Simulation summary

Formula, Space group, Case, observed, Theory, Remark, Result
rhombohedral Bi2Se3, R-3m, -, "band gap = 0.3 eV (quintuple-layer structure, ARPES)", r2SCANh+SOC, -, calculated largest energy gap near the Fermi level 0.252 eV; calculated E_LUMO − E_HOMO 0.252 eV
monoclinic Rb2Ag4S3, No. 12, "As dopant on a S site (site 2 of 3), 1 of 12 replaced", -, HSE06 hybrid DFT, -, calculated largest energy gap near the Fermi level 0.697 eV; calculated E_LUMO − E_HOMO 0.000 eV
rhombohedral Cd2Zn5Te7, No. 160, "neutral Te vacancy defect (site 4 of 7), 42-atom host supercell", -, OFR2, -, calculated largest energy gap near the Fermi level 1.152 eV; calculated E_LUMO − E_HOMO 1.152 eV
stannite Cu2CdSiTe4, No. 121, "vanadium dopant on a Cd site, 1 of 4 replaced", -, DD-r2SCANH, "doubtful: the run may have ended in a false, metastable or unconverged electronic or spin state", calculated largest energy gap near the Fermi level 0.364 eV; calculated E_LUMO − E_HOMO 0.000 eV
orthorhombic barium titanium oxide, No. 20, "Se dopant on an O site (site 3 of 5), 1 of 18 replaced", BaTiO3 (P4mm): band gap = 3.2 eV (undoped), B1WC, -, calculated largest energy gap near the Fermi level 2.013 eV; calculated E_LUMO − E_HOMO 2.013 eV
Sn4S4Se3Te, Cm, "Bi substituting for Sn (site 3 of 3), 1 in 8", -, MS0, -, calculated largest energy gap near the Fermi level 0.371 eV; calculated E_LUMO − E_HOMO 0.000 eV
monoclinic CuI2O6, No. 11, "neutral native Cu interstitial, 36-atom host supercell", -, DD-RSH-CAM, doubtful, calculated largest energy gap near the Fermi level 2.185 eV
rhombohedral IGZO, No. 160, "Rh dopant on a Zn site, 1 of 7 replaced", undoped InGaZnO4 (R-3m): band gap = 3.5 eV (single crystal), SOGGA, "doubtful: the moment doesn't fit the electron count, so bands are partly filled on this k-mesh", calculated largest energy gap near the Fermi level 0.898 eV; calculated E_LUMO − E_HOMO 0.000 eV
orthorhombic BiSbSe3, No. 31, -, -, HSE06+D3(BJ), -, calculated largest energy gap near the Fermi level 1.237 eV; calculated E_LUMO − E_HOMO 1.237 eV
tetragonal Cd4HgSeTe4, No. 82, -, -, HSE06 hybrid DFT, -, calculated largest energy gap near the Fermi level 1.166 eV; calculated E_LUMO − E_HOMO 1.166 eV
orthorhombic tin(II) sulfide, No. 62, "Rh dopant on a Sn site, 1 of 16 replaced", "undoped SnS (orthorhombic, Pnma): band gap = 1.07 eV (ceramic)", HSE06 hybrid DFT, -, calculated largest energy gap near the Fermi level 0.682 eV; calculated E_LUMO − E_HOMO 0.682 eV; total spin moment m_s of the cell 1 μB; largest single-site spin moment (m_max) 0.598 μB
rhombohedral Sb2Se2Te, No. 160, "P dopant on a Se site (6-fold site), 1 of 14 replaced", -, r2SCAN+D3(BJ)-ATM, -, calculated largest energy gap near the Fermi level 0.496 eV; calculated E_LUMO − E_HOMO 0.000 eV